Crystal	Symmetry	System	expt.	Method	Remark	Result
trigonal Al$_{5}$YN$_{6}$	P$\bar{3}$m1	-	-	PBEsol	-	volume 9.3 Å³/atom
tetragonal ordered GaP$_{0.2}$Sb$_{0.8}$	P4/mmm	at 6 GPa	-	LDA	-	volume 19.0 Å³/atom
orthorhombic Cu$_{3}$Co	Cmmm	-	-	WC	-	density of states N(E) averaged over approximately E$_{F}$ ± 0.2 eV 0.685 states/eV per atom; average Fermi velocity 3.421 10⁵ m/s; spin polarisation near the Fermi level -47.50 %; maximum atom-resolved spin moment 1.343 μB
cubic Sc$_{2}$CdO$_{4}$	Fd$\bar{3}$m	-	-	r²SCAN	doubtful: it includes the strain energy of another functional's geometry	formation energy per atom -3.14 eV/atom
Al5P3As2	R3m	-	-	PET-MAD-S 1.6 (machine-learned potential)	-	c$_{44}$ 39.08 GPa; polycrystalline Poisson's ratio ν (Hill average) 0.253; Vickers hardness (empirical model) 6.684 GPa; longitudinal wave speed c$_{L}$ in a polycrystal 6.767 km/s; v$_{t}$ (polycrystal) 3.892 km/s; Debye temperature from elastic constants 463.1 K
orthorhombic ordered Hf$_{0.5}$Zr$_{0.5}$O$_{2}$	Pmmn	+0.8% biaxial strain in the (001) plane	-	LDA	-	strain energy E$_{s}$ 2.408 meV atom⁻¹; mean in-plane stress (negative in compression) 4.891 GPa
D022 VPd3	I4/mmm	-	-	LAK	-	magnetization M 0.24 Bohr magnetons per atom
monoclinic ScLaSi$_{2}$O$_{7}$	C2	-	-	vdW-DF-cx	-	conduction-band effective mass 2.06 mₑ
trigonal HfTi$_{2}$CN$_{2}$	P3m1	-	-	PBE	-	ρλ along the c-axis 11.75 10⁻¹⁶ Ω m²
Fe2Ni	P-3m1	-3.6% biaxial strain in the (0001) plane	-	PBE	-	density of states N(E) averaged over approximately E$_{F}$ ± 0.2 eV 1.243 states/eV per atom; average Fermi velocity 2.727 10⁵ m/s; spin polarisation near the Fermi level -51.57 %; maximum atom-resolved spin moment 2.440 μB; strain energy E$_{s}$ 42.42 meV atom⁻¹; mean in-plane stress (negative in compression) -17.03 GPa
PtHfSSe$_{3}$	-	sheet, +2% biaxial strain in its plane	-	MACE-MPA-0+D3(BJ) (machine-learned potential)	-	strain energy E$_{s}$ 7.796 meV atom⁻¹; mean in-plane stress (σ$_{xx}$ + σ$_{yy}$)/2 (negative in compression) 1.603 N/m
cubic RuHfSi	F$\bar{4}$3m	on the lattice of VRuSi	-	SevenNet-l3i5 (machine-learned potential)	without LO-TO splitting	highest Γ-point phonon frequency 283 cm^-1
Ga2SeS	-	sheet	-	WC	-	electron affinity (EA) 3.81 eV
monoclinic ordered Bi$_{2}$Se$_{0.5}$Te$_{2.5}$	Cm	-	-	rev-vdW-DF2	-	mean bond length between the Bi site and its 5 nearest neighbours 3.108 Å
orthorhombic ordered ZnS$_{0.5}$Se$_{0.25}$Te$_{0.25}$	Pmm2	-2% biaxial strain in the (010) plane	-	PBEsol	-	longest Se bond length in the first coordination shell 2.431 Å; out-of-plane strain ε$_{⊥}$ for the (010) orientation 1.600 %
Ge2HfNbO6	I4mm	at 6 GPa	-	PBEsol	-	a-axis length 5.580 Å; lattice parameter c 8.129 Å; mass per unit volume 6.727 g/cm^3; avg. NN distance r$_{NN}$ 1.999 Å; mean bond length between the Nb site and its 5 nearest neighbours 1.964 Å
rhombohedral ordered Mg$_{0.5}$Cd$_{0.25}$Zn$_{0.25}$O	R$\bar{3}$m	-	-	RPBE	-	formation energy per atom -1.87 eV/atom
cubic Cs2AgAsBr6	Fm-3m	-	-	PET-OMat-S (machine-learned potential)	-	G$_{Hill}$ 8.50 GPa; VRH-averaged elastic modulus E 22.77 GPa; c$_{11}$ 32.98 GPa; c$_{12}$ 18.89 GPa; c$_{44}$ 9.64 GPa; polycrystalline Poisson's ratio ν (Hill average) 0.339
orthorhombic Mg$_{3}$PAs	Cmme	-	-	PET-MAD-S 1.6 (machine-learned potential)	-	volume 22.4 Å³/atom
trigonal ordered In$_{0.5}$Ga$_{0.5}$P	P3m1	+0.8% biaxial strain in the (0001) plane	unstrained In0.5Ga0.5P (alloy, F-43m): highest zone-centre phonon = 372 cm⁻¹ (infrared transmission)	GFN1-xTB (tight binding)	without LO-TO splitting	highest Γ-point phonon frequency 336 cm^-1
tetragonal strontium metaniobate (SrNb$_{2}$O$_{6}$)	P4/mmm	+2.25% biaxial strain in the (001) plane	unstrained SrNb2O6 (monoclinic, P21/c): density = 5.11 g/cm³ (298 K)	PBEsol	-	a-axis length 4.013 Å; lattice parameter c 7.866 Å; mass per unit volume 4.843 g/cm^3; avg. NN distance r$_{NN}$ 2.058 Å; distance from strontium to the closest atom in its first coordination shell 2.714 Å; longest Sr bond length in the first coordination shell 2.837 Å
GaAlBi2	P-4m2	-2% uniaxial strain along [001]	-	PBE	-	strain energy E$_{s}$ 1.513 meV atom⁻¹; uniaxial stress (tension positive) -0.717 GPa
cubic Ag$_{2}$Na	Fd$\bar{3}$m	-	-	PBEsol	-	bulk modulus B$_{0}$ 58 GPa
SbSI	Pnma	+2.25% uniaxial strain along [001], other dimensions held	unstrained SbSI (paraelectric, Pnma): smallest direct gap = 1.88 eV (along c, 298 K, E parallel to c, absorption edge)	LDA	-	computed smallest valence-to-conduction band gap at the same k-point 1.506 eV
Cd2HgZnSe4	Cm	-	-	PET-OMat-S (machine-learned potential)	-	volume 26.9 Å³/atom
hexagonal WSeTe	P$\bar{6}$m2	+2% biaxial strain in the (0001) plane	-	PBE+D3(BJ)	doubtful	direction-averaged hole mass m$_{h}$ (harmonic mean) 0.837 mₑ
rhombohedral RuW	R$\bar{3}$m	-	-	PBE	-	density of states N(E) averaged over approximately E$_{F}$ ± 0.2 eV 0.938 states/eV per atom; average Fermi velocity 5.600 10⁵ m/s
tetragonal Sn$_{2}$LaKO$_{6}$	P4/mmm	+1.6% biaxial strain in the (100) plane	-	PBEsol	-	strain energy E$_{s}$ 6.512 meV atom⁻¹; mean in-plane stress (negative in compression) 4.988 GPa
orthorhombic CaBaOS	Cmcm	-	-	r²SCAN	-	volume 23.6 Å³/atom
V2SiN2S2	P-6m2	-2.4% biaxial strain in the (0001) plane, other dimensions held	-	MACE-MPA-0 (machine-learned potential)	without LO-TO splitting	highest Γ-point phonon frequency 832 cm^-1
orthorhombic ordered Hf$_{0.25}$Zr$_{0.5}$Ti$_{0.25}$O$_{2}$	Amm2	-	-	LAK	doubtful: it includes the strain energy of another functional's geometry	formation energy per atom -3.65 eV/atom
tetragonal SnPb$_{4}$S$_{3}$Te$_{2}$	I4mm	-1.5% biaxial strain in the (001) plane	-	SevenNet-l3i5 (machine-learned potential)	-	volume 29.6 Å³/atom